DFT results

- Rb₂NaTa₃O₉ (P3̄m1): DFT (PBEsol) (remark: without LO-TO splitting) maximum zone-center phonon frequency (no LO-TO splitting) 887 cm⁻¹
- LiBaAgHfS4 (P-42c): DFT (PBEsol) me* 0.71 m₀
- phenacite-type Ge₃N₄, +1% biaxial strain in the (11-20) plane: HSE06 hybrid DFT out-of-plane strain normal to (112̄0) -0.793 %
- TiFe₅ (F4̄3m): r2SCAN meta-GGA (remark: doubtful) elastic constant C44 104.0 GPa, max. atomic spin moment ms 3.115 Bohr magnetons, Poisson's ratio (Voigt–Reuss–Hill average) 0.250, isotropic aggregate VP 6.316 km s⁻¹, polycrystalline transverse sound velocity 3.648 km s⁻¹, Debye characteristic temperature from elastic data 515.7 K
- Cs₂AgBr₇ (I4/mmm), on the lattice of Rb2AgBr7: DD-RSH-CAM calculated minimum direct band gap 1.458 eV
- ScCrO₄ (I4₁/amd), spins alternating (001) planes: DFT-LDA magnetization M 0.00 μB per atom
- CrFe₂Al (F4̄3m): SCAN magnetization M 1.77 μB per atom [measured: CrFe2Al (Fm-3m): saturation moment per atom = 0.3952 μB (2 K, SQUID)]
- CrNiF₆ (R3̄), -2% biaxial strain in the (0001) plane: r2SCAN meta-GGA magnetization M 0.00 μB per atom
- TiMo₃SSe₇ (Cm), at 2 GPa: DFT-LDA density of electronic states g(E) within roughly 0.4 eV on either side of the Fermi level 0.355 states/eV per atom
- Pb₂CaB₆O₁₂ (R3̄): rev-vdW-DF2 cell volume per atom 11.9 A^3/atom
- MnSeO₄ (Cmcm), -0.75% biaxial strain in the (001) plane: r2SCAN meta-GGA max. atomic spin moment ms 4.556 Bohr magnetons, E_strain 0.725 meV per atom, half-trace of the in-plane stress tensor (compression negative) -0.963 GPa [measured: unstrained MnSeO4 (α, NiSO4 type, Cmcm): ordered moment = 4.76 μB (for Mn, 5 K, neutron diffraction)]
- Pb₄HgTe₅ (I4/mmm): r²SCAN+rVV10 (remark: doubtful: the average over energy may be far from the value at the Fermi level itself, and can even change the other way) density of electronic states g(E) within roughly 0.2 eV on either side of the Fermi level 0.144 states/eV per atom
- WCu₇ (Fm3̄m), on the lattice of WRh7: r2SCAN meta-GGA average nearest-neighbor distance 2.703 Å, Cu-site bond length averaged over the 12 nearest neighbours 2.703 Å
- WRu₂Ni₃Al₄ (P4mm), +3% uniaxial strain along [110], other dimensions held: r2SCAN meta-GGA density of electronic states g(E) within roughly 0.2 eV on either side of the Fermi level 0.605 states/eV per atom, applied uniaxial stress (σ > 0 for tension) 9.586 GPa
- HfTi₂Cu₄Si₄ (Imm2), -0.5% biaxial strain in the (010) plane: DFT (PBEsol) cell volume per atom 13.6 A^3/atom
- BaGe₂ (P6/mmm): DFT (PBEsol) B0 43 GPa
- MoZrTi₂O₈ (P422), at 1.5 GPa: HSE06 hybrid DFT max. atomic spin moment ms 1.707 Bohr magnetons
- B₂Al₆N₄Sb₃As (Cm): DFT (PBEsol) cell volume per atom 17.1 A^3/atom
- HgPb₂Sn₂Te₅ (R3m): DFT (PBEsol) crystallographic density Dx 7.949 g/cm^3, average nearest-neighbor distance 3.121 Å, lattice constant a 4.452 Å, unit-cell edge length c 54.41 Å, Hg-site bond length averaged over the 6 nearest neighbours 3.066 Å
- alpha-PbO2-type GeO₂, -1% biaxial strain in the (010) plane: rigid-ion Morse (force field) E_strain 3.297 meV per atom, half-trace of the in-plane stress tensor (compression negative) -5.735 GPa
- NdNiAl₂ (Cmcm): r2SCAN meta-GGA magnetization M 0.90 μB per atom
- MnFe₂Ni₈ (C2/m): PET-OMat-S (machine-learned potential) ΔEf -0.07 eV/atom
- InNbO₄ (P2/c), +2% biaxial strain in the (001) plane: r2SCAN meta-GGA hole effective mass (harmonic mean over directions) 2.018 m₀, E_strain 7.874 meV per atom, half-trace of the in-plane stress tensor (compression negative) 5.327 GPa
- ordered Ta₀.₅Nb₀.₅As₀.₅Sb₀.₅ (Cm): PET-MAD-S 1.6 (machine-learned potential) (remark: without LO-TO splitting) maximum zone-center phonon frequency (no LO-TO splitting) 264 cm⁻¹